Computed values

O at the F position (O_{F}) (next to 1 V) in Cs₂VF₄ (I4/mmm) (1 in 20) was studied in HSE06 (remark: not the ground state), where its theoretical occupied-unoccupied gap equals 2.514 eV, its net spin magnetisation per cell equals 14 μ_B and its max. atomic spin moment m_s equals 2.706 μ_B.

La₃Au₂Si₄ (001) (C2/m) (8.3 Å film) was studied in r2SCAN, where its surface energy γ equals 1.14 J/m^2.

Se at the S position (SeS) (site 2 of 5) in In₂SnS₅ (P1) (1 in 20) was studied in HSE06, where its theoretical largest energy gap near the Fermi level equals 2.454 eV and its theoretical occupied-unoccupied gap equals 2.454 eV.

A neutral Ga-on-Te antisite (site 6 of 6) in a sheet of InGa2Te3 (36-atom cell) was studied in LDA (remark: doubtful), where its work function Φ equals 4.88 eV.

NaZr₂AsTe₂ (R3̄m) was studied in PBEsol, where its formation energy from the elements equals -1.08 eV per atom.

A neutral Ir vacancy in HfZrIr4Zn2 (P4/mmm) (32-atom cell, from the pure elements) was studied in r2SCAN, where its ΔE_f equals 1.57 eV.

Within PET-MAD-S 1.6 (machine-learned potential), MgPb₃S₂Se₂ (R3m) is found to have a lowest optical phonon frequency at Γ (imaginary shown as negative) of 36.72 cm^-1.

cubic K₂IrBr₆ was studied in PBEsol, where its theoretical E_gap equals 0.00 eV.

V₄O₉N (P1) (middle pair) was studied in HSE06+D3(BJ), where its theoretical occupied-unoccupied gap equals 1.561 eV.

Within HSE06, Pt at the Ca position (PtCa) in monoclinic CaGe₂O₅ (1 in 4) is found to have a theoretical largest energy gap near the Fermi level of 2.535 eV and a theoretical occupied-unoccupied gap of 2.535 eV.

Within HISS, PdW15 (Cmmm) (middle pair) (remark: doubtful: it includes the strain energy of another functional's geometry) is found to have an E(pair) − E(isolated defects) of -0.020 eV.

Within PBEsol, Ti₂V₂W₃ (R3̄m) is found to have a lowest optical phonon frequency at Γ (imaginary shown as negative) of 113.7 cm^-1.

A neutral Ir-on-In antisite (IrIn) (7-fold site) in Ir₃In₇ (Im3̄m) (40-atom cell, Ir-rich) was studied in PBEsol (remark: doubtful), where its ΔE_f equals 1.05 eV.

Within optB86b-vdW, Hg substituting for Al (site 1 of 2) in Nb12MoAl3 (Pmmm) (1 in 6) (remark: doubtful: it includes the strain energy of another functional's geometry) is found to have a substitution energy of 0.93 eV.

I at the Cl position (ICl) in Sr₂CuO₂Cl₂ (I4/mmm) (1 in 10) was studied in PBEsol, where its average DOS within approximately ±0.4 eV of the Fermi level equals 0.134 states/eV per atom.

The (010) surface of BaZnIn (C2/m) (5.0 Å film) was studied in LDA, where its work function Φ equals 2.03 eV.

Within LDA, Zr at the La position (ZrLa) in LaNiO₆At (P312) (1 in 6) (remark: doubtful: the moment doesn't fit the electron count, so bands are partly filled on this k-mesh) is found to have a theoretical occupied-unoccupied gap of 0.000 eV.

In₆P₂As₃Sb (P1) was studied in r2SCAN, where its lattice parameter a equals 4.316 Å, its length of lattice vector b equals 7.510 Å and its cell length c equals 11.46 Å.

Within HSE06, TiNi₂Al₅ (I4/mmm) is found to have an average DOS within approximately ±0.4 eV of the Fermi level of 0.223 states/eV per atom.

Within r2SCAN, a neutral missing Ge atom (VGe) (site 3 of 6) in Sn₃Ge₇Si₂ (C2) (36-atom cell, from the pure elements) is found to have a ΔE_f of 2.77 eV.

Within RS-DDH, K at the Sr position (KSr) in SrZnF₄ (C2/c) (1 in 4) is found to have a net spin magnetisation per cell of 1 μ_B and a max. atomic spin moment m_s of 0.153 μ_B.

Within PBEsol, a neutral missing P atom (VP) (site 1 of 3) in Ca₂Cu₆P₅ (I4/mmm) (26-atom cell, from the pure elements) is found to have a ΔE_f of 1.67 eV.

Within HSEsol, an ultrathin sheet of CuP₂BiSe₆ (R3̄) (2 layers) is found to have a theoretical E_gap of 2.15 eV. As measured, bulk CuP2BiSe6 (P-31c) has a band gap of 1.2 eV (powder, 295 K, diffuse reflectance).

VNi₅As (P4/mmm) was studied in LDA (remark: doubtful), where its mean atomic volume equals 11.5 A^3/atom.

An ultrathin sheet of ZrSnS₄ (Pmn2₁) (1 layer) was studied in r²SCAN+rVV10, where its formation energy from the elements equals -1.09 eV per atom.

Se at the S position (SeS) (site 1 of 3) in La₃CrAlS₇ (P6₃) (1 in 14) was studied in r²SCAN+rVV10, where its net spin magnetisation per cell equals 8 μ_B and its max. atomic spin moment m_s equals 3.562 μ_B.

Within rVV10, a sheet of Ag2TeI6 (P-31m) (1 layer) is found to have a formation energy from the elements of -0.40 eV per atom.

SrPb2I2Br4 (Pm) was studied in rVV10, where its density ρ equals 5.166 g/cm^3, its average nearest-neighbour interatomic distance equals 3.121 Å, its lattice parameter a equals 7.903 Å, its length of lattice vector b equals 4.565 Å, its cell length c equals 19.35 Å and its β (conventional cell) equals 97.89 deg.

A neutral Ga interstitial in YPd5Ga (P4/mmm) (28-atom cell) was studied in PBEsol, where its average DOS within approximately ±0.4 eV of the Fermi level equals 0.240 states/eV per atom.

Within HSE06, a neutral missing Cu atom (VCu) in Ba₄Cu₃O₆Se (Im3̄m) (28-atom cell, from the pure elements) (remark: doubtful: it includes the strain energy of another functional's geometry) is found to have a ΔE_f of 1.24 eV.

Within AM05, Ca substituting for Sr (12-fold site) in Ba11Sr3 (C2/m) (1 in 6) is found to have an average DOS within approximately ±0.4 eV of the Fermi level of 1.336 states/eV per atom.

Cd at the Ti position (CdTi) in AlB2-type TiB₂ (1 in 8) was studied in r2SCAN, where its substitution energy equals 6.88 eV.